Crystal & Symmetry & Case & Functional & Remark & Result & lab value \\
\hline
triclinic C18H10Cl2O2S2 & P-1 & +1.5% uniaxial strain along [100], other dimensions held & r2SCAN+D3(BJ) & - & strain energy per atom 0.122 meV per atom; uniaxial stress (tension positive) 0.243 GPa & - \\
trigonal AsBeCaH & P3m1 & - & DFT (r2SCAN) & - & electron effective mass m* 0.53 m₀ & - \\
trigonal AgCo4Ni3 & P3m1 & -0.75% biaxial strain in the (0001) plane & optB88-vdW & - & average DOS within approximately ±0.2 eV of the Fermi level 1.036 states/eV per atom; spin polarization near EF -67.25 %; maximum spin magnetic moment on a single atom 1.641 μ_B & - \\
Ag2I4BrCl & Pm & - & hybrid DFT (HSE06) & - & calculated smallest valence-to-conduction band gap at the same k-point 2.599 eV & - \\
tetragonal Nb5Se4 & I4/m & +1% biaxial strain in the (110) plane & DFT (PBEsol) & - & average DOS within approximately ±0.2 eV of the Fermi level 0.554 states/eV per atom; strain energy per atom 2.619 meV per atom; half-trace of the in-plane stress tensor (compression negative) 2.185 GPa & - \\
Ba2TaGeO6 & P4/mmm & on the lattice of Ba2TaSnO6 & DFT (r2SCAN) & - & elastic stiffness coefficient c33 126.5 GPa; elastic stiffness coefficient c44 82.89 GPa; VRH Poisson's ratio 0.196; longitudinal wave speed cL in a polycrystal 5.301 km/s; polycrystalline transverse sound velocity 3.260 km/s; Debye temperature from elastic constants 439.0 K & - \\
monoclinic Ag4In2SbSn & Pm & - & hybrid DFT (HSE06) & - & calculated bandgap 0.0 eV & - \\
γ-HZr & P42/mmc & +1.6% biaxial strain in the (001) plane & DFT (PBEsol) & without LO-TO splitting & highest phonon wavenumber at q = 0 (without LO–TO splitting) 1322 cm⁻¹ & - \\
InGa2Al3As6 & P3m1 & -1.6% uniaxial strain along [11-20] & DFT (PBEsol) & - & directional harmonic mean hole mass ⟨1/mh*⟩⁻¹ 0.193 m₀; strain energy per atom 1.992 meV per atom; uniaxial stress (tension positive) -1.658 GPa & - \\
hexagonal BRh & P63/mmc & - & DFT (PBEsol) & - & cell parameter a 3.356 angstrom; cell length c 4.087 angstrom; mass per unit volume 9.472 g cm⁻³; mean nearest-neighbor separation 2.117 angstrom & a = 3.309, c = 4.224 Å (hexagonal) \\
rhombohedral Au3Sn4 & R-3m & - & hybrid DFT (HSE06) & - & V/N 24 Å3/atom & - \\
orthorhombic CdCu2GeS4 & Pmn21 & at 12 GPa & vdW-DF & - & V/N 19 Å3/atom & CdCu2GeS4 (Pmn21) at ambient pressure: volume 19.85 Å³/atom (diffraction) \\
monoclinic Cs4SeTe3 & Pm & - & TASK & - & calculated smallest valence-to-conduction band gap at the same k-point 1.983 eV & - \\
monoclinic PtSnTe6Ti & Cm & -2.4% biaxial strain in the (010) plane & DFT (LDA) & - & average DOS within approximately ±0.2 eV of the Fermi level 0.318 states/eV per atom & - \\
rhombohedral Cr3O8Zn3 & R-3m & spins parallel & hybrid DFT (HSE06) & - & net magnetic moment μ 0.6 Bohr magnetons per atom & - \\
orthorhombic As4Cd5K2P2Zn3 & Fmm2 & - & hybrid DFT (HSE06) & - & calculated bandgap 0.9 eV & - \\